As measured, As2O3 (P21/c) at ambient pressure has a volume of 16.56 Å³/atom (diffraction). With DFT-PBEsol, we obtain for As2O3 (P31c) (at 5 GPa) an atomic volume of 12.3 Å3/atom.
In the lab, CdO (Fm-3m) shows a volume of 12.94 Å³/atom (diffraction). With MS2, we obtain for wurtzite cadmium oxide an atomic volume of 16.5 Å3/atom.
Calculations on zirconium monogermanide (Cmcm) (under biaxial strain of +1.5% in the (001) plane) with PET-OMAD-S (machine-learned potential) yield an atomic volume of 18.7 Å3/atom.
Calculations on Ce<sub>2</sub>O<sub>2</sub>S (P-3m1) with DFT-HSE06 yield an atomic volume of 19.0 Å3/atom.
Calculations on BeBa<sub>3</sub>N<sub>2</sub>O (P4/mmm) with BLYP yield an atomic volume of 21.8 Å3/atom.
With DFT-PBEsol, we obtain for CdSnAsSb (Cc) an atomic volume of 30.9 Å3/atom.
Measurements on unstrained MnAlF5 (Cmcm) find a volume of 12.03 Å³/atom (diffraction). With CHGNet 0.3.0 (machine-learned potential), we obtain for MnAlF5 (Immm) (+0.8% biaxial strain in the (100) plane) an atomic volume of 12.9 Å3/atom.
Calculations on LuLaCa<sub>2</sub> (P4mm) with DFT-PBEsol yield an atomic volume of 35.4 Å3/atom.
Calculations on MgBa (Pm-3m) with SCAN yield an atomic volume of 41.1 Å3/atom.
With HSE12s, we obtain for Ag<sub>5</sub>CdSr (I-4m2) an atomic volume of 21.7 Å3/atom.
Calculations on Mg<sub>3</sub>Cd<sub>2</sub>S<sub>2</sub>Te<sub>3</sub> (R3m) (under biaxial strain of +2% in the (0001) plane) with DFT-PBEsol yield an atomic volume of 30.1 Å3/atom.
Calculations on AuMg<sub>2</sub>Ba (Cmcm) with vdW-DF-C09 yield an atomic volume of 26.9 Å3/atom.
Calculations on Ti<sub>3</sub>Ta<sub>2</sub>Ge (R-3m) with DFT-PBEsol yield an atomic volume of 16.2 Å3/atom.
With DFT-r2SCAN, we obtain for Be<sub>2</sub>Ge<sub>2</sub>PBi<sub>2</sub>As (P1) an atomic volume of 22.9 Å3/atom.
Calculations on Al<sub>2</sub>Ga<sub>2</sub>As<sub>2</sub>PSb (P2) with DFT (LDA) yield an atomic volume of 23.1 Å3/atom.
Calculations on Al<sub>2</sub>Mo<sub>5</sub>Ru (P-4m2) with SevenNet-0 (machine-learned potential) yield an atomic volume of 15.3 Å3/atom.